Calculated properties

Bi$_{6}$Ca$_{5}$In$_{2}$ (space group Pbam, #55) by r2SCAN+rVV10 -> atomic volume 31.5 Å^3/atom
Gd3Ir2In4 (space group P-6) by DFT-r2SCAN -> atomic volume 22.9 Å^3/atom
Ca$_{2}$O$_{4}$Ru (space group P2$_{1}$/c, #14) by DFT-r2SCAN -> atomic volume 12.6 Å^3/atom; vs measured: Ca2O4Ru (Pbca): volume = 12.69 Å³/atom (diffraction)
Ca4Ti3SnSi4O20 (space group P-1) by DFT-r2SCAN -> atomic volume 11.7 Å^3/atom